First-principles data

orthorhombic V5Ge (space group Cmmm, No. 65), external pressure of 15 GPa by hybrid DFT (HSE06) -> calculated bandgap 0.00 eV
monoclinic Ca2HfNbN4 (space group P2/m, No. 10) by hybrid DFT (HSE06) -> electronic density of states near the Fermi level (within about 0.2 eV) 0.179 states/eV per atom
rhombohedral AgKH2 (space group R3m, No. 160) by DFT (LDA) -> cell volume per atom 12.8 Å³ per atom
CO2 phase I by DFT (LDA) -> cell volume per atom 12.2 Å³ per atom [measured: volume 14.82 Å³/atom (150 K, diffraction)]
α-cristobalite AlPO4 by DFT (LDA) -> ΔE relative to Cmcm 14.37 meV per atom
orthorhombic Hg2SeTe (space group Pmn2_1, No. 31) by DFT (r2SCAN) -> cell volume per atom 32.4 Å³ per atom
monoclinic Mg2TeS (space group Pm, No. 6) by DFT (r2SCAN) -> Γ-point frequency of the computational cell's topmost phonon branch 346.0 cm^-1, formation energy referenced to the R3m phases of MgS and MgTe 36.93 meV per atom
tetragonal Ga2NAs (space group P-4m2, No. 115), applied [110]–[001] shear of +1.5% by DFT (r2SCAN) -> mean nearest-neighbour distance 2.162 Å, shortest Ga nearest-neighbour distance 2.027 Å, distance from gallium to the furthest atom in its first coordination sphere 2.368 Å